First-principles data

| Crystal | Symmetry | Case | lab value | Method | Result |
|---|---|---|---|---|---|
| Hf₄GaSi | I422, no. 97 | - | - | MS2 | density of states within about 0.2 eV of the Fermi energy 0.645 states/eV per atom |
| Sc₂AuAg | P4/mmm, no. 123 | - | - | MACE-MPA-0 (machine-learned potential) | B0 78 GPa |
| langasite-type Ca₃Al₃Si₂TaO₁₄ | - | - | - | DFT-PBEsol | G_Hill 44.97 GPa; isotropic Young's modulus in the Voigt–Reuss–Hill (VRH) scheme 118.7 GPa; C11 151.8 GPa; C12 75.91 GPa; C13 78.33 GPa; C33 235.8 GPa |
| In2Al2PSb3 | R3m | -2% biaxial strain in the (0001) plane | - | DFT (r2SCAN) | atomic volume 28.9 Å³/atom |
| Ti₂V₂Ru | R3̄m, no. 166 | - | - | DFT-PBEsol | atomic volume 14.0 Å³/atom |
| Na₂LiAu₃C₆ | R32, no. 155 | - | - | hybrid DFT (HSE06) | calculated band-gap energy 2.58 eV |
| InBPAs | Pmm2, no. 25 | - | - | DFT (LDA) | B0 96 GPa |
| ordered CdSe₀.₂₅Te₀.₇₅ | P4̄m2, no. 115 | - | - | LAK | calculated smallest direct gap 1.234 eV |
| TiPtNiZn | I4̄m2, no. 119 | - | - | DFT (LDA) | density of states within about 0.2 eV of the Fermi energy 0.658 states/eV per atom; average vF 1.588 10⁵ m/s |
| Lu₄O | Pm3̄m, no. 221 | - | - | r2SCAN+rVV10 | atomic volume 21.9 Å³/atom |
| RuCu₂Al₃ | P3̄m1, no. 164 | - | - | DFT-PBEsol | B0 159 GPa |
| RhAsSe | P2₁3, no. 198 | under an applied pressure of 10 GPa | - | DFT-PBEsol | atomic volume 16.3 Å³/atom |
| ZnLaSn | P4/nmm, no. 129 | - | - | optB86b-vdW | density of states within about 0.2 eV of the Fermi energy 0.561 states/eV per atom |
| Ru₃Mo₃Al₂ | R32, no. 155 | - | - | hybrid DFT (HSE06) | calculated band-gap energy 0.00 eV |
| K₄SiGeP₄ | I222, no. 23 | -2% strain applied along the [001] axis | - | hybrid DFT (HSE06) | calculated smallest direct gap 2.311 eV |
| 3R-molybdenum disulfide | - | +2% strain applied along the [0001] axis | - | r2SCAN+rVV10 | calculated smallest direct gap 1.816 eV |
| Mg4RhPd2Au | R-3m | +2% uniaxial strain along [0001], other dimensions held | - | DFT (r2SCAN) | density of states within about 0.2 eV of the Fermi energy 0.405 states/eV per atom; strain-induced change in total energy 3.528 meV atom⁻¹; σ_uniaxial (tensile > 0) 3.488 GPa |
| MgZn₅S₄Te₂ | Cm, no. 8 | - | - | hybrid DFT (HSE06) | calculated smallest direct gap 2.024 eV |
| Ge₇C | Amm2, no. 38 | - | - | HSE12 | atomic volume 19.8 Å³/atom |
| SnZnSe2 | P63mc | - | - | HISS+SOC | calculated band-gap energy 0.80 eV |
| orthorhombic lanthanum indate | - | - | static permittivity = 23.7 (orthorhombic perovskite, single crystal) | DFT (r2SCAN) | ε(0) 24.6 |
| MgZnHg₄Se₄Te₂ | Cm, no. 8 | - | - | DFT-PBEsol | ΔEf -0.40 eV/atom |
| HfPt5Al | P4/mmm | - | - | DFT-PBEsol | lowest q = 0 optical phonon frequency ν_opt (minus sign if imaginary) 89.92 1/cm; 300 K lattice-scattering resistivity in the basal plane 8.005 μΩ cm; c-axis electron-phonon resistivity at 300 K 17.43 μΩ cm; λe-ph 0.162; electronic mean free path ℓ at 300 K 24.23 nm |
| NbW₂RuN₄ | P3m1, no. 156 | - | - | PET-MAD-S 1.6 (machine-learned potential) | G_Hill 121.9 GPa; isotropic Young's modulus in the Voigt–Reuss–Hill (VRH) scheme 318.1 GPa; C11 388.4 GPa; C12 190.5 GPa; C13 190.2 GPa; C33 557.0 GPa |